Computed values

[SCAN] HfTiB2 (P21/m) (remark: doubtful: it includes the strain energy of another functional's geometry): formation energy per atom = -0.8 eV/atom
[SevenNet-l3i5 (machine-learned potential)] Zn3SeTe2 (P6_3mc, no. 186): formation energy per atom = -0.5 eV/atom
[PET-OMat-S (machine-learned potential)] Mn2Co3Pt3 (Pmm2, no. 25): formation energy per atom = -0.1 eV/atom
[DFT-r2SCAN] HfTi3Si4 (Pmmm): formation energy per atom = -0.5 eV/atom
[r2SCAN+D3(BJ)] In3PAsSb (Cm, no. 8) (remark: doubtful: it includes the strain energy of another functional's geometry): formation energy per atom = -0.3 eV/atom
[DFT-PBEsol] HfWAlC (P-6m2, no. 187): formation energy per atom = -0.4 eV/atom
[revTPSS] ordered W0.5Mo0.5N (P-3m1, no. 164) (remark: doubtful: it includes the strain energy of another functional's geometry): formation energy per atom = -0.3 eV/atom
[DFT-r2SCAN] ordered Mg0.75Zn0.25Te (R-3m, no. 166) (remark: doubtful: it includes the strain energy of another functional's geometry): formation energy per atom = -0.8 eV/atom
[r2SCAN+D3(BJ)] ordered SnTe1.5S0.5 (Cm, no. 8): formation energy per atom = -0.2 eV/atom
[DFT-r2SCAN] GaVC2 (Cm, no. 8) (remark: doubtful: it includes the strain energy of another functional's geometry): formation energy per atom = 0.2 eV/atom
[BLYP] monoclinic Ba2BiTaO6: formation energy per atom = -2.8 eV/atom
[PET-MAD-S 1.6 (machine-learned potential)] HfGe3Si2N8 (Pm, no. 6): formation energy per atom = -0.7 eV/atom
[r2SCAN+rVV10] Sc2OSeTe (R3m, no. 160) (remark: doubtful: it includes the strain energy of another functional's geometry): formation energy per atom = -2.2 eV/atom
[SevenNet-l3i5 (machine-learned potential)] TaSbO5 (P1, no. 1), ordering with P1 symmetry, 33% of pairs unlike: formation energy per atom = -2.0 eV/atom
[DFT-r2SCAN] Cd5ZnS5Se (P2): formation energy per atom = -0.8 eV/atom
[DFT-r2SCAN] Ga2AlAsSb2 (P3m1, no. 156): formation energy per atom = -0.3 eV/atom
[SevenNet-0 (machine-learned potential)] MgCd2S2Se (P3m1, no. 156): formation energy per atom = -0.9 eV/atom
[PET-MAD-S 1.6 (machine-learned potential)] Na2MgZn (P63/mmc): formation energy per atom = 0.1 eV/atom
[PET-OMat-S (machine-learned potential)] cubic antiperovskite Cu3AgN: formation energy per atom = 0.2 eV/atom
[DFT-PBE] Al2AsP (P21/m): formation energy per atom = -0.3 eV/atom
[MACE-MPA-0 (machine-learned potential)] Ti2Ga (P6_3/mmc, no. 194): formation energy per atom = -0.4 eV/atom; vs expt.: formation enthalpy -117 kJ/mol (powder, 298 K, direct synthesis calorimetry)
[r2SCAN+D3(BJ)] HfZrTi2O8 (C2/m, no. 12) (remark: doubtful: it includes the strain energy of another functional's geometry): formation energy per atom = -3.4 eV/atom
[DFT-PBE] Ta2V3Si3 (Ibam, no. 72): formation energy per atom = -0.6 eV/atom
[PET-OMAD-S (machine-learned potential)] Zn6SnGe (Pmm2): formation energy per atom = 0.1 eV/atom
[MACE-MPA-0 (machine-learned potential)] ScBSb2 (Cm, no. 8): formation energy per atom = -0.2 eV/atom
[SevenNet-0 (machine-learned potential)] Ni4GeSi3 (P21/m): formation energy per atom = -0.5 eV/atom
[SevenNet-l3i5 (machine-learned potential)] Ba2RuNbO6 (Fm-3m, no. 225): formation energy per atom = -2.3 eV/atom
[DFT-PBEsol] perovskite-type RbNbO3 (Amm2, no. 38): formation energy per atom = -2.6 eV/atom
[DFT-PBE] Pb4Sn3Te7 (C2/m, no. 12): formation energy per atom = -0.4 eV/atom
[SCAN] ordered Ta0.5Nb0.5P (P1, no. 1) (remark: doubtful: it includes the strain energy of another functional's geometry): formation energy per atom = -1.0 eV/atom
[DFT (LDA)] AgNbO3 (Pm-3m) (remark: doubtful: it includes the strain energy of another functional's geometry): formation energy per atom = -2.1 eV/atom
[DFT-PBE] Ba2ZrTiO6 (P4mm, no. 99) (remark: doubtful: it includes the strain energy of another functional's geometry): formation energy per atom = -3.2 eV/atom